Calculated properties

Crystal, Symmetry, System, measured, Method, Remark, Calculated lowest direct bandgap [eV]
rhombohedral Ag₃AuSe₂(10-10) surface, "R32, No. 155", film thickness 4.2 Å, "bulk Ag3AuSe2 (I4132): band gap = 0.9 eV (powder, diffuse reflectance)", DFT (LDA), -, 1.402
monoclinic ordered LiTe₀.₅S₁.₅, "P2₁/c, No. 14", -, "optical gap = 1.95 eV (at an unstated temperature, from the optical absorption spectrum)", sX-LDA, doubtful: the result may owe much to the strain of another method's geometry, 1.087
orthorhombic ZrSnSe₄, "Imm2, No. 44", -, -, OFR2, -, 0.841
monoclinic KAuI₄(001) surface, "P2₁/c, No. 14", film thickness 6.8 Å, -, DFT-HSE06, -, 1.572
monoclinic InBiS₂(010) surface, "C2/m, No. 12", film thickness 3.7 Å, -, r²SCAN+SOC, -, 1.129
zinc-blende InP(110) surface, "F-43m, No. 216", film thickness 10.4 Å, "bulk InP (cubic (-43m), F-43m): band gap = 1.35 eV", evGW0@r²SCAN, -, 2.212
lithium azide (LiN₃), -, "(010) slab, film thickness 6.6 Å", -, HISS, -, 6.131
TlInF3, C2/m, "(110) surface, 4.2 Å film", -, DFT-HSE06, -, 4.343
monoclinic SrCuBiS₃(001) surface, "P2₁/m, No. 11", film thickness 8.4 Å, -, DFT-HSE06, -, 2.517
tetragonal ordered In₀.₂₅Ga₀.₂₅Al₀.₅P(100) surface, "I-42m, No. 121", film thickness 13.9 Å, -, HSE12, -, 2.268
trigonal Pb₂SnSTe₂, "P-3m1, No. 164", -, -, DFT-HSE06, -, 0.689
orthorhombic ordered Ga₀.₆Al₀.₄P₀.₆Sb₀.₄, "Imm2, No. 44", -, -, optPBE-vdW, -, 0.537
tetragonal NaAg₂Cl₃, "I4/mmm, No. 139", -, -, DFT-PBEsol, -, 2.682
tetragonal AgTaO₃(100) surface, -, film thickness 8.3 Å, -, GW (G0W0 from r²SCAN), -, 4.395
monoclinic ZrSn₂S₂Se₄, "Cm, No. 8", -, -, HSE06+D3, -, 1.551
ZnTa2O6, Imm2, "(100) surface, 8.4 Å film", bulk ZnTa2O6 (Pbcn): band gap = 4.36 eV, DFT-HSE06, -, 4.875